First-principles data

Calculations on Hf3Si3N8 (#6) (on the lattice of Ge3Si3N8) with DFT (LDA) yield a computed band gap of 1.16 eV.
Calculations on vanadium hafnium tantalum carbide (VHfTaC3) (#156) (+1% biaxial strain in the (0001) plane) with DFT (PBE) yield a volume of 11.1 Å³/atom.
With PET-OMat-S (machine-learned potential), we obtain for tungsten molybdenum silicide (WMoSi4) (#12) (+2% uniaxial strain along [100]) a volume of 13.8 Å³/atom.
Calculations on Cs5ClBr4 (#87) (+1.5% shear strain between [100] and [001]) with PET-OMat-S (machine-learned potential) yield an energy relative to the unstrained cell of 0.117 meV/atom and a shear stress of 0.051 GPa.
With DFT (PBEsol), we obtain for Mo6SbS8 (R-3) (+4.5% biaxial strain in the (0001) plane) a volume of 18.9 Å³/atom.
Calculations on a two-dimensional structure of rhenium molybdenum selenide (ReMoSe4) with LDA (VWN) yield a computed band gap of 0.00 eV.
With DFT (PBEsol), we obtain for Si3N4 (Fd-3m) (on the lattice of Ge3N4) a lowest optical phonon at the zone centre (negative if imaginary) of 238.9 cm⁻¹, a mean electronic relative permittivity of 6.140, a long-wavelength refractive index (mean over directions) of 2.478 and a birefringence (extraordinary less ordinary index) of 0.000. When unstrained Si3N4 (amorphous) is measured, the electronic permittivity is 4.2 and the refractive index is 2.05 (298 K).
With r2SCAN+D3(BJ)-ATM, we obtain for NaLiI6O16 (#81) (+1.6% biaxial strain in the (100) plane, other dimensions held) (remark: doubtful) a mean electron effective mass of 1.28 m_e.
With DFT (LDA), we obtain for wurtzite carborundum (+1% biaxial strain in the (0001) plane) an energy relative to the unstrained cell of 3.870 meV/atom and a mean in-plane stress, positive in tension of 5.997 GPa.
Calculations on strontium zirconium tin oxide (Sr2ZrSnO6) (#87) with MACE-MPA-0+D3(BJ) (machine-learned potential) (remark: without LO-TO splitting) yield a highest zone-center phonon frequency of 749 cm-1.
Calculations on TiO2 (Fd-3m) (at 4.5 GPa) with Buckingham (force field) yield a volume of 24.3 Å³/atom. As measured, TiO2 (P42/mnm) at ambient pressure has a volume of 10.41 Å³/atom (diffraction).
Calculations on MoCd3 (Pm-3m) with LDA (VWN) yield a density of states within about 0.2 eV of the Fermi level of 0.587 states/eV per atom and a mean Fermi velocity of 2.701 10⁵ m/s.
With DFT (r2SCAN), we obtain for Zr2NbCN2 (Cm) (Cm order with 67% unlike pairs) a formation energy of -1.09 eV/atom.
With optB86b-vdW, we obtain for potassium bismuth niobium oxide (K2BiNbO6) (#6) (on the lattice of K2TaNbO6) a computed band gap of 0.00 eV.
With PET-OMat-S (machine-learned potential), we obtain for FeCuBC (#38) (remark: not the ground state) a bulk modulus of 160 GPa.
Calculations on AgLiClBr (P3m1) with DFT (PBE) (remark: doubtful: it includes the strain energy of another functional's geometry) yield a formation energy of -1.22 eV/atom.
Calculations on tantalum palladium sulfide (Ta2PdS6) (#12) (-1.5% uniaxial strain along [010]) with PBE+D3(BJ) yield a computed band gap of 0.00 eV. Experiment gives Ta2PdS6 (C2/m) a band gap of 0.82 eV (nanostructure, 3 layers).
Calculations on Hf4SSe5Te2 (#6) with PBE+D3(BJ) yield a density of states within about 0.4 eV of the Fermi level of 0.390 states/eV per atom.
Calculations on bismuthinite (bismuth trisulfide) (#62) (-1.2% biaxial strain in the (001) plane) with r2SCAN+D3(BJ) yield an energy relative to the unstrained cell of 1.890 meV/atom and a mean in-plane stress, positive in tension of -0.979 GPa.
With DFT (r2SCAN), we obtain for indium sesquioxide (#12) (+2% biaxial strain in the (100) plane) a computed band gap of 1.44 eV. When unstrained In2O3 (bixbyite) is measured, the optical gap is 3.7 eV (onset of strong direct absorption, not the fundamental gap, optical absorption).
With GLLB-SC, we obtain for Si5GeN8 (Cc) a computed smallest direct gap of 6.642 eV.
With DFT (PBE), we obtain for Al8P2As3Sb3 (#156) (-1.2% uniaxial strain along [0001]) a volume of 25.0 Å³/atom.
With rev-vdW-DF2, we obtain for BN (P-6m2) a volume of 8.9 Å³/atom. Measurements on BN (F-43m) find a volume of 5.91 Å³/atom (diffraction).
Calculations on In3AlP3As (#156) (+1.5% uniaxial strain along [0001], other dimensions held) with DFT (r2SCAN) yield a mean electron effective mass of 0.09 m_e.
Calculations on a two-dimensional structure of molybdenum(IV) sulfide (+1% uniaxial strain along a shortest lattice vector, other dimensions held) with PBE0@PBE yield an electron affinity of 3.71 eV.
With DFT (PBE), we obtain for perovskite rubidium manganese trifluoride (#221) (+0.8% biaxial strain in the (001) plane) a net magnetic moment of 0.00 μB/atom.
With DFT (PBEsol), we obtain for palladium nickel germanide (PdNi3Ge4) (#6) (-1.5% uniaxial strain along [001]) a volume of 13.8 Å³/atom.
Calculations on yttrium gallium aluminum oxide (YGa5Al2O12) (#146) with DFT (PBEsol) yield a hole mass (harmonic mean over directions) of 3.106 m_e.
Calculations on BaLi2S2 (P-3m1) with DFT (PBE) yield a formation energy of -1.61 eV/atom.
Calculations on a sheet of HfSe2 with PW91 yield an ionization energy of 5.64 eV.
Calculations on a sheet of SnHfSSe3 with DFT (PBEsol) yield a mean distance to the nearest neighbour of 2.600 Å, a height between the outermost atoms of 3.231 Å, a lattice constant a of 3.681 Å, a lattice constant b of 6.565 Å and a mean distance from the Hf site to its 6 nearest neighbours of 2.647 Å.
With DFT (r2SCAN), we obtain for rock-salt caesium chloride (#225) (remark: without LO-TO splitting) a highest zone-center phonon frequency of 102 cm-1. Experiment gives CsCl (Pm-3m) a highest zone-centre phonon of 101 cm⁻¹ (film, far-infrared transmission).